Computed values

1. orthorhombic Gd₅In₁₁Ni₆ (Cmmm, No. 65): PBE+U volume 21.1 Å³/atom
2. monoclinic AlGaO₃ (Cm, No. 8), biaxially strained by +0.75% in the (100) plane: DFT-PBEsol mean electron effective mass 0.31 m_e
3. rhombohedral Br₄InNa (R3̄m, No. 166): DFT-PBE volume 30.5 Å³/atom; vs experimental value: Br4InNa (P212121): volume = 32.80 Å³/atom (diffraction)
4. monoclinic GeN₄Si₂ (Pm, No. 6), biaxially strained by +0.75% in the (100) plane: HSE06@PBE calculated smallest direct gap 4.971 eV
5. trigonal Ge₇SiSn₄ (P3m1, No. 156), applied [0001]–[112̄0] shear of +0.75%: DFT-PBEsol energy relative to the unstrained cell 0.132 meV/atom, shear stress 0.215 GPa
6. SrCaZr2O6 (Pmm2): SevenNet-l3i5 (machine-learned potential) shear modulus (Hill average) 47.36 GPa, Young's modulus (Hill average) 125.2 GPa, Poisson's ratio (Hill average) 0.322, longitudinal speed of sound in a polycrystal 6.299 km/s, transverse speed of sound in a polycrystal 3.231 km/s, elastic Debye temperature 438.2 K
7. trigonal ordered AuCl₀.₅Br₀.₅ (P3m1, No. 156): PET-OMat-S (machine-learned potential) volume 27.6 Å³/atom
8. 1T-Se₂Sn, +3% biaxial strain parallel to (0001), zero out-of-plane strain: rev-vdW-DF2 (remark: without LO-TO splitting) highest zone-center phonon frequency 215 cm-1
9. cubic Cs₂F₆Pd (Fm3̄m, No. 225), uniaxial strain ε = -1% along [111]: DFT-PBEsol volume 19.8 Å³/atom; vs experimental value: unstrained Cs2F6Pd (Fm-3m): volume = 20.25 Å³/atom (diffraction)
10. tetragonal ordered GaP₀.₅Sb₀.₅ (P4̄m2, No. 115): DFT (LDA) formation energy -0.22 eV/atom
11. orthorhombic ordered GaP₀.₇₅As₀.₂₅ (Amm2, No. 38), P = 6 GPa: DFT-r2SCAN volume 19.6 Å³/atom
12. tetragonal Ba₂O₆TiZr (P4/mmm, No. 123), uniaxial strain ε = +1% along [110]: PW91 calculated smallest direct gap 1.958 eV
13. rhombohedral GeIn₂S (R3m, No. 160): DFT-PBE lowest optical phonon at the zone centre (negative if imaginary) 38.39 cm⁻¹
14. Ga5Al3N8 (P3m1): DFT-PBE volume 11.3 Å³/atom
15. hexagonal MnSi (P6₃/mmc, No. 194), NiAs-type starting geometry: optB88-vdW density of states within about 0.2 eV of the Fermi level 0.956 states/eV per atom, mean Fermi velocity 2.868 10⁵ m/s, spin polarisation near the Fermi level -6.14 %, largest spin moment on one atom 0.148 μB; vs experimental value: MnSi (cubic B20, P213): ordered moment = 0.4 μB (for Mn, helimagnetic ordered state)
16. orthorhombic Co₂Fe₂Mn (Fmmm, No. 69), biaxially strained by +2.25% in the (001) plane: MEAM (force field) (remark: doubtful: it relaxed to a cell whose proportions differ from the given one's by over 8%) energy relative to the unstrained cell 9.506 meV/atom, mean in-plane stress, positive in tension 5.622 GPa
17. tetragonal FeLiNbO₄ (P4₃22, No. 95): PBE+U formation energy -2.51 eV/atom
18. cubic Cs₂I₆Zr (Fm3̄m, No. 225): DFT-PBE (remark: doubtful) hole mass (harmonic mean over directions) 0.938 m_e
19. cubic Co (I4̄3m, No. 217): DFT (LDA) net magnetic moment 1.56 μB/atom; vs experimental value: Co (hexagonal, P63/mmc): saturation moment per atom = 1.715 μB (near 0 K)
20. tetragonal Br₆CsRbSn₂ (P4/mmm, No. 123), biaxially strained by +2% in the (100) plane: PET-OMat-S+D3(BJ) (machine-learned potential) energy relative to the unstrained cell 5.057 meV/atom, mean in-plane stress, positive in tension 0.984 GPa
21. hexagonal LaRu₃Sn₂ (P6/mmm, No. 191): r2SCAN+rVV10 density of states within about 0.2 eV of the Fermi level 0.874 states/eV per atom, spin polarisation near the Fermi level -31.62 %, largest spin moment on one atom 0.617 μB
22. cubic O₂Zr (Fm3̄m, No. 225), P = 6 GPa: DFT-PBE (remark: without LO-TO splitting) highest zone-center phonon frequency 569 cm-1; vs experimental value: O2Zr (monoclinic, P21/c) at ambient pressure: highest zone-centre phonon = 753 cm⁻¹ (powder, Raman spectroscopy)
23. GaAlNP (Cm), -3% biaxial strain in the (010) plane: DFT-PBEsol longest distance from Ga to its first shell of neighbours 2.243 Å, strain normal to the (010) plane 2.198 %
24. CdZnSeTe (P3m1): Stillinger-Weber (force field) volume 28.1 Å³/atom